First-principles data

We ran DFT (PBEsol) on DyNi₂O₆ [P-31m] and found that its maximum local spin moment is 5.038 Bohr magnetons. We ran DFT (r2SCAN) on AgCr₂BiF₈ [I422] and found that its maximum local spin moment is 3.258 Bohr magnetons. We ran r²SCAN+rVV10 on La₂CrCoO₆ [R-3] (remark: doubtful: the run may have ended in a false, metastable or unconverged electronic or spin state) and found that its maximum local spin moment is 2.969 Bohr magnetons. When Cs₃CuF₆ [P-1] (at 4 GPa) is calculated with HLE17, the maximum local spin moment is 0.988 Bohr magnetons. When K₂MoF₅ [P4/mmm] is calculated with WC (remark: not the ground state), the maximum local spin moment is 1.892 Bohr magnetons. When GeCu2O4 [Fddd] is calculated with DFT (r2SCAN), the maximum local spin moment is 0.687 Bohr magnetons. In experiments on GeCu2O4 (I41/amd), the ordered moment is 0.89 μB (for Cu, 2 K, neutron powder diffraction). When AgErS₂ [R-3m] is calculated with DFT (r2SCAN), the maximum local spin moment is 2.885 Bohr magnetons. When NiWO₄ [P2/c] (-1% biaxial strain in the (001) plane) is calculated with r²SCAN+rVV10 (remark: not the ground state), the maximum local spin moment is 1.664 Bohr magnetons, the E_strained − E_unstrained is 2.073 meV/atom and the average in-plane normal stress (+ tensile, − compressive) is -3.201 GPa. Experimentally, unstrained NiWO4 (P2/c) has an ordered moment of 2.25 μB (single crystal, for Ni, single-crystal neutron diffraction). When MgCuF₄ [P2₁/c] is calculated with DFT (LDA), the maximum local spin moment is 0.717 Bohr magnetons. We ran PBEsol+SOC on K₂TiRuF₆ [Fm-3m] (remark: doubtful) and found that its maximum local spin moment is 2.449 Bohr magnetons and its largest absolute orbital contribution to an atom's magnetic moment is 0.275 Bohr magnetons. We ran DFT (r2SCAN) on Sr₂MnO₂Cl₂ [I4/mmm] (+1.6% uniaxial strain along [001], other dimensions held) and found that its maximum local spin moment is 4.234 Bohr magnetons, its E_strained − E_unstrained is 1.111 meV/atom and its uniaxial stress (+ tensile, − compressive) is 1.134 GPa. We ran hybrid DFT (HSE06) on GdOBr [P4/nmm] and found that its maximum local spin moment is 6.816 Bohr magnetons.